With GGA-PBEsol, we obtain for Ti2W3C2N3 (space group P3m1) a length of lattice vector a of 2.886 Å and a c-axis lattice parameter of 13.91 Å.
With WC, we obtain for Zr2Zn3Ga3 (space group Pmmm) an electronic DOS in a window of about ±0.4 eV centered on the Fermi energy of 0.260 states/eV per atom.
Calculations on a Sc_Ru^0 center in ScRuGa (space group P-62m) (supercell size: 27 atoms) with rMS-RPBEl yield an electronic DOS in a window of about ±0.4 eV centered on the Fermi energy of 0.565 states/eV per atom.
Calculations on a Zr2TiC2(010) slab (space group C2/m) (7.0 Å thin film) with GGA-PBEsol yield a calculated band gap of 0.00 eV.
Calculations on CdGa4O7 (space group C2/c) with r2SCAN+rVV10 yield a ΔH_f of -1.98 eV/atom.
With r²SCAN, we obtain for a Zr_La center in La2Au4ZnGa3 (space group C222) (1-in-6 replacement) an electronic DOS in a window of about ±0.4 eV centered on the Fermi energy of 0.515 states/eV per atom.
Calculations on a V_Ga^0 center in MnRh3Ga2 (space group P-3m1) (relative to the pure elements, supercell of 36 atoms) with AM05 (remark: doubtful: it includes the strain energy of another functional's geometry) yield a formation energy of 3.47 eV.
Calculations on Sc substituting for Zr in MgZrRhCu (space group F-43m) (1 in 8) with PET-OMAD-S (machine-learned potential) yield a substitutional energy of -0.22 eV.
With revPBE0, we obtain for a Zn_As^0 center in CsZnAs (space group P6_3/mmc) (supercell size: 24 atoms) (remark: doubtful: the moment doesn't fit the electron count, so bands are partly filled on this k-mesh) a net magnetic moment of the simulation cell (spin only) of 1.5 μ_B and a largest atomic spin magnetic moment of 0.140 μ_B.
Calculations on an In_Nb center (site 1 of 2) in monoclinic Nb6C5 (1-in-18 replacement) with HSE yield an electronic DOS in a window of about ±0.4 eV centered on the Fermi energy of 0.260 states/eV per atom.
Calculations on Ca4H3F5 (space group P-43m) with GGA-PBEsol yield a conduction-band effective mass of 1.51 m_e.
Calculations on a neutral Ni-on-Ta antisite in TaNiSi (space group Pnma) (24-atom cell) with r2SCAN-L yield an electronic DOS in a window of about ±0.4 eV centered on the Fermi energy of 0.545 states/eV per atom.
Calculations on Y3PdIn5 (space group P-62m) with PBEsol+U yield a mean atomic volume of 23.3 Å3/atom.
Calculations on Mn5FeNi4 (space group P4/m) with r2SCAN+rVV10 yield an electronic DOS in a window of about ±0.4 eV centered on the Fermi energy of 0.390 states/eV per atom, a spin polarization P close to the Fermi level of -20.11 % and a largest atomic spin magnetic moment of 3.768 μ_B.
Calculations on a N_i^0 center in MgAu6Zn5 (space group C2/m) (relative to the pure elements, supercell of 24 atoms) with r²SCAN yield a formation energy of 2.02 eV.
Calculations on ordered SrTe0.75Se1.25 (space group P1) with MACE-MPA-0 (machine-learned potential) yield a Hill shear modulus of 10.56 GPa, an E_VRH of 28.27 GPa, a Γ-point frequency of the computational cell's topmost phonon branch of 176.8 cm⁻¹, a Poisson's ratio ν_H in the Hill approximation of 0.339, a longitudinal sound velocity v_l (polycrystalline) of 3.015 km s⁻¹ and a polycrystalline transverse sound velocity of 1.487 km s⁻¹.
Calculations on ordered Ta0.5Nb0.5As1.75P0.25 (space group P1) with HSE yield a calculated band gap of 0.00 eV.
With EV93, we obtain for a N_O center (4-fold site) in Li2HfTeO6 (space group R3) (1-in-24 replacement) (remark: doubtful) a calculated largest energy gap near the Fermi level of 1.612 eV. When undoped Li2HfTeO6 (R3) is measured, the band gap is 3.98 eV (powder).
With LDA, we obtain for PdSnSe4 (space group P2_1/c) an electronic DOS in a window of about ±0.4 eV centered on the Fermi energy of 0.439 states/eV per atom.
Calculations on a neutral Cl vacancy in Rb2ThCl2I4 (space group C2/m) (36-atom cell) with r2SCAN+rVV10 yield a net magnetic moment of the simulation cell (spin only) of 1 μ_B and a largest atomic spin magnetic moment of 0.403 μ_B.
Calculations on ordered Cd0.8Mg0.2S0.6Te0.4 (space group Cm) with SevenNet-0 (machine-learned potential) yield a ΔH_f of -0.67 eV/atom.
Calculations on a ZrSnTe4(110) slab (space group Imma) (11.2 Å thin film) with HSE (remark: doubtful: this k-mesh is coarse for a metal) yield an electron affinity (EA) of 5.22 eV.
With HSE, we obtain for a MgSc5N6(010) slab (space group C2/m) (4.7 Å thin film) an electronic DOS in a window of about ±0.2 eV centered on the Fermi energy of 0.304 states/eV per atom.
With r2SCAN+rVV10, we obtain for Zr6Ru5Pd (space group Immm) an electronic DOS in a window of about ±0.4 eV centered on the Fermi energy of 0.542 states/eV per atom.
Calculations on a Se_S center (site 1 of 3) in ordered GaTe0.25S0.75 (space group Cm) (1-in-12 replacement) with r2SCAN+D3(BJ) yield a substitutional energy of 0.21 eV.
Calculations on a neutral Hf vacancy (site 1 of 4) in Hf7ZrN8 (space group P-1) (32-atom cell) with r2SCAN+D3(BJ)-ATM yield an electronic DOS in a window of about ±0.4 eV centered on the Fermi energy of 0.248 states/eV per atom.
Calculations on a V_Co^0 center (8-fold site) in CrCo4Ga3 (space group P4/mmm) (relative to the pure elements, supercell of 32 atoms) with r2SCAN+rVV10 (remark: doubtful) yield a formation energy of 0.29 eV.
With MVS, we obtain for the (111) surface of YbTl3 (space group Pm-3m) (10.9 Å film) a vacuum work function of 3.69 eV.
With LDA, we obtain for a VCo2Si3(11-20) slab (space group R3m) (3.7 Å thin film) (remark: doubtful: it includes the strain energy of another functional's geometry) a γ_surf of 2.42 J m⁻².
Calculations on the (010) surface of HgZnSSe (space group Pm) (14.1 Å film) with HSE yield a γ_surf of 0.19 J m⁻².
With r²SCAN, we obtain for CoVS3 (space group P2_1/m) a closest atom–atom distance of 2.202 Å.
With r²SCAN, we obtain for a Sn_Ti^0 center (site 2 of 2) in ordered Ti2Sn0.5Si0.5N (space group P-6m2) (relative to the pure elements, supercell of 32 atoms) a formation energy of 5.69 eV.